Calculated properties

[r2SCAN+U] FeRuBr6 (P312): mean atomic volume = 29 Å^3/atom
[DFT-r2SCAN] TlB2F7 (Pa-3): mean atomic volume = 15 Å^3/atom
[r2SCAN+rVV10] La3CO2I3 (C2/m): calculated electronic band gap = 0.0 eV
[DFT-r2SCAN] MnPt2 (Pnma): largest local moment = 4.05 μB, magnetic polarization J = 0.00 T, magnitude of the spin polarisation of the Fermi-level density of states = 0.0 %, energy change from FM to the most stable non-FM ordering = -131.1 meV per magnetic atom
[r2SCAN+U+rVV10] NiFeO2 (C2/m): density = 6.33 g/cm³, formation energy ΔE_cp relative to the most competing phases = 63 meV/atom
[DFT-r2SCAN] Bi (P-3m1): mean atomic volume = 40 Å^3/atom [measured: Bi (R-3m): volume = 35.38 Å³/atom (diffraction)]
[r2SCAN+rVV10] NaTlTe2 (I4/m): net magnetization = 0.0 μB per atom
[DFT-HSE06] sodium disilicate (Ccc2): calculated electronic band gap = 6.2 eV
[DFT-r2SCAN] U2ZrSe3S3 (P-62m): net magnetization = 0.4 μB per atom
[DFT-HSE06] Zn2Hf5O11F2 (P1): calculated direct gap E_g^dir = 5.55 eV, density = 9.05 g/cm³, formation energy ΔE_cp relative to the most competing phases = 76 meV/atom
[DFT-PBE] KBa2VS5 (I4/mcm): mean atomic volume = 28 Å^3/atom
[rev-vdW-DF2] PBrCl4 (P-43m): density = 2.18 g/cm³, formation energy ΔE_cp relative to the most competing phases = 23 meV/atom
[r2SCAN with spin-orbit coupling in second variation] K2LiCrF6 (P4/mmm): μ_orb of the most magnetic atom (r2SCAN) = -0.031 μB
[DFT-HSE06] LiCaSb (F-43m): calculated direct gap E_g^dir = 1.98 eV
[DFT-PBE] Li11O2Br7 (I4/mmm): net magnetization = 0.0 μB per atom
[DFT-r2SCAN] EuGa2H8 (P-1): net magnetization = 0.6 μB per atom
[r2SCAN+rVV10] Eu3BiN (Pm-3m): largest local moment = 6.66 μB, magnetic polarization J = 1.93 T, magnitude of the spin polarisation of the Fermi-level density of states = 97 %, energy change from FM to the most stable non-FM ordering = 47 meV per magnetic atom
[DFT-PBE] NaAu3Al2 (P6/mmm): calculated electronic band gap = 0.0 eV
[DFT-r2SCAN] Ta2Co (Fd-3m): density = 14.82 g/cm³, formation energy ΔE_cp relative to the most competing phases = 191 meV/atom, cohesive energy of the solid = 6.87 eV per atom, total DOS at the Fermi energy = 0.89 per eV per atom
[a study of an altermagnet's splitting in HSE06 (with r2SCAN's k-mesh correction)] LiCuMnS2 (P4222) (remark: from a coarse k-mesh): HSE06 mean altermagnetic band splitting = 0.052 eV
[r2SCAN+rVV10] Cu2ZnTiTe4 (I-42m): net magnetization = 0.0 μB per atom
[HSE06+D3] claudetite (arsenic trioxide): mean atomic volume = 15 Å^3/atom [measured: volume = 15.41 Å³/atom (diffraction)]
[PBEsol+DMFT at 600 K with a fixed double counting] NiTi3S6 (R-3), double counting: fixed, kelvin: 600: percentage of magnetic-ion-derived states at the poorer edge of the DMFT gap E_g, reported as 0 if E_g is zero or set by a wide band = 0.0 %
[DFT-r2SCAN] TiWC2 (P63/mmc): mean atomic volume = 10 Å^3/atom